Simulation summary

Within DFT-r2SCAN, Li2AgAsSe4 in #121 is found to have a volume of 24.3 Å³/atom.

Mg4Co3IrSn4 in #121 was studied in DFT-PBEsol, where its volume equals 18.2 Å³/atom.

ZrPtNi4 in #216 was studied in DFT (LDA), where its volume equals 12.2 Å³/atom.

Within DFT-HSE06, HgMgZn2Te4 in #6 is found to have a volume of 31.6 Å³/atom.

Hf2NbB6 in #191 was studied in OFR2, where its volume equals 9.6 Å³/atom.

Within DFT-PBEsol, Cs3SnSb3 in #8 (remark: doubtful: it relaxed to a cell whose proportions differ from the given one's by over 8%) is found to have a volume of 43.4 Å³/atom.

TaCo2Al in Fm-3m was studied in DFT-r2SCAN, where its volume equals 13.0 Å³/atom.

Within DFT-PBEsol, Pt4Cu in I4/m is found to have a volume of 14.4 Å³/atom.

Within DFT-PBEsol, GdAg2 in I4/mmm is found to have a volume of 21.0 Å³/atom. As measured, it has a volume of 21.84 Å³/atom (diffraction).

Within MACE-MPA-0 (machine-learned potential), CrFePt6 in #123 is found to have a volume of 15.0 Å³/atom.

Within MACE-MPA-0 (machine-learned potential), Ta3Mo in #129 is found to have a volume of 17.6 Å³/atom.

CoNiAl12 in #2 was studied in MEAM (force field), where its volume equals 15.3 Å³/atom.

InGa2B2P5 in #160 was studied in DFT-PBEsol, where its volume equals 17.5 Å³/atom.

Within PET-OMat-S (machine-learned potential), Y2Ni6AlTl3 in #12 is found to have a volume of 17.4 Å³/atom.

Within GFN1-xTB (tight binding), Sn3Ge2 in #44 is found to have a volume of 28.9 Å³/atom.

NaOsF6 in #5 was studied in DFT-PBEsol, where its volume equals 14.9 Å³/atom.

MgLa2Y in P4mm was studied in SevenNet-0 (machine-learned potential), where its volume equals 32.7 Å³/atom.

Mg2ZrPb in #123 was studied in DFT-r2SCAN, where its volume equals 22.0 Å³/atom.

Within DFT-r2SCAN, mitrofanovite Pt3Te4 is found to have a volume of 24.5 Å³/atom. In the lab, Pt3Te4 (R-3m) shows a volume of 23.21 Å³/atom (diffraction).

Within HSE06+D3, BiSb3S2Te4 in Pm is found to have a volume of 31.1 Å³/atom.

Within MACE-MPA-0 (machine-learned potential), MnFe2Co2 in #69 is found to have a volume of 11.4 Å³/atom.

Pd4Ag in #166 was studied in DFT-r2SCAN, where its volume equals 15.3 Å³/atom.

MgPd2Zn5 in #12 was studied in DFT-r2SCAN, where its volume equals 15.0 Å³/atom.

MoPd3 in #166 was studied in DFT-PBEsol, where its volume equals 14.7 Å³/atom.